Compound & Space group & Method & Shear modulus μ [GPa] & Elastic modulus (E) [GPa] & experiment \\
\hline
CuInSeS & I212121 & DFT (r2SCAN) & 25 & 67 & - \\
anticotunnite Mg2Ge & - & DFT (r2SCAN) & 29 & 75 & Mg2Ge (Fm-3m): shear modulus = 46.9 GPa (single crystal, isotropic average of measured single-crystal elastic constants) \\
NaNi2Al2Ge2SbO12 & #146 & r2SCAN+U & 112 & 285 & - \\
Zr3O3N2 & #2 & DFT (r2SCAN) & 69 & 183 & - \\